When Sr2PbTiO6 in P4/mmm is calculated with SevenNet-l3i5 (machine-learned potential) (remark: without LO-TO splitting), the top optical phonon is 704 cm-1.
When NaBiF2Br2 in P4mm (+2% biaxial strain in the (001) plane, other dimensions held) is calculated with SevenNet-l3i5 (machine-learned potential), the lowest optical phonon at the zone centre (negative if imaginary) is -54.24 cm⁻¹.
When IrPdGe in P4/nmm is calculated with MS2, the density of states within about 0.2 eV of the Fermi level is 0.640 states/eV per atom.
When MnCo2O4 in I41/amd is calculated with DFT (LDA), the volume is 9.1 Å³/atom.
When Ti3C2Ge MAX phase is calculated with DFT-r2SCAN, the energy of formation is -0.99 eV/atom.
We ran PBE+U on Tm2GdMn6Ge6 in I4/mmm and found that its lattice constant a is 3.930 Å and its lattice constant c is 32.49 Å.
When GeSi2N4 in Pm is calculated with DFT-PBE, the volume is 11.4 Å³/atom.
We ran GW (G0W0@PBE) on HfSSe in P3m1 (+1.5% uniaxial deformation along [0001]) and found that its calculated band gap is 1.28 eV.
When T-lanthanum cuprate in I4/mmm is calculated with LAK, the density of states within about 0.2 eV of the Fermi level is 0.141 states/eV per atom.
We ran DFT-r2SCAN on fcc iron (remark: not the ground state) and found that its net moment is 2.76 μB/atom. Measurements on Fe (fcc, Fm-3m) find a saturation moment per atom of 2.5 μB (film, metastable fcc, epitaxial, high-spin, lattice constant 3.65 A).
We ran DFT (LDA) on ReMoO6 in P4mm (+2% uniaxial strain along [100]) and found that its density of states within about 0.2 eV of the Fermi level is 0.161 states/eV per atom.
We ran EAM (force field) on NiAgCu2 in R-3m and found that its lowest optical phonon at the zone centre (negative if imaginary) is 52.40 cm⁻¹.
We ran MACE-MPA-0 (machine-learned potential) on GdGa3B3 in R3m (remark: without LO-TO splitting) and found that its top optical phonon is 948 cm-1.
When ZrMoN2 in P-6m2 ((10-10) biaxial strain, ε = +1%) is calculated with SevenNet-0 (machine-learned potential), the energy relative to the unstrained cell is 2.596 meV/atom and the mean in-plane stress, positive in tension is 3.900 GPa.
We ran r2SCAN+D3(BJ) on Al2NP in P3m1 and found that its volume is 13.6 Å³/atom.
When a sheet of GeSb2Te4 is calculated with DFT-PBEsol, the energy of formation is -0.08 eV/atom.
When ZnIn2S2Se2 in Cmm2 is calculated with DFT-r2SCAN, the calculated band gap is 1.58 eV.
When LiTlZn2H6 in P4/mmm (at 5 GPa) is calculated with DFT-PBEsol, the lattice constant a is 3.526 Å, the lattice constant c is 7.532 Å, the density is 6.175 g/cm³, the mean distance to the nearest neighbour is 1.914 Å and the mean distance from the Li site to its 12 nearest neighbours is 2.448 Å.
When Sc3Ta3Al2N2 in Amm2 is calculated with MACE-MPA-0 (machine-learned potential) (remark: without LO-TO splitting), the top optical phonon is 457 cm-1.
When rock-salt GaN in Fm-3m is calculated with MACE-MPA-0 (machine-learned potential), the bulk modulus is 202 GPa. In the lab, it shows a bulk modulus of 208 GPa (NaCl type, high-pressure phase, equation-of-state fit, high-pressure X-ray diffraction).
When TaW2MoSe8 in P3m1 ((0001) biaxial strain, ε = -3.6%) is calculated with DFT-r2SCAN, the density of states within about 0.4 eV of the Fermi level is 0.227 states/eV per atom.
When Ba2CdHgO4 in Pmn21 is calculated with TPSS, the calculated band gap is 0.69 eV.
We ran DFT-PBE on RuSb4 in P21/c and found that its elastic Debye temperature is 212.3 K.
We ran DFT-PBEsol on a nanosheet of GeSnSSe3 (with the lattice vectors of TiSnSSe3) and found that its calculated band gap is 0.00 eV.
When RuCo2Si6 in P-3m1 is calculated with DFT-PBEsol, the volume is 13.2 Å³/atom.
When LaLuAl2O6 in I-42m is calculated with DFT-PBE, the mean electron mass is 0.64 m_e.
We ran DFT-PBE on Ni6BSi2 in P-62m and found that its density of states within about 0.2 eV of the Fermi level is 0.449 states/eV per atom.
We ran DFT-r2SCAN on TlTi5Se8 in C2/m (at p = 2 GPa) and found that its density of states within about 0.4 eV of the Fermi level is 0.657 states/eV per atom.
When ordered CdS0.5Se0.5 in P-6m2 ((0001) biaxial strain, ε = +1.2%) is calculated with DFT-r2SCAN, the strain normal to the (0001) plane is -0.919 %.
When BaSrHfSnO6 in Pmmm (-1.6% uniaxial deformation along [010]) is calculated with DFT-PBE, the mean electron mass is 0.35 m_e.
When Cs3BrI2 in I4/mmm ((001) biaxial strain, ε = -0.75%) is calculated with DFT-PBEsol, the calculated smallest direct gap is 3.871 eV.
We ran DFT-PBE on γ-tellurium dioxide in P212121 ((001) biaxial strain, ε = -0.75%) and found that its volume is 16.6 Å³/atom. Experiment gives unstrained TeO2 (P212121) a volume of 15.23 Å³/atom (diffraction).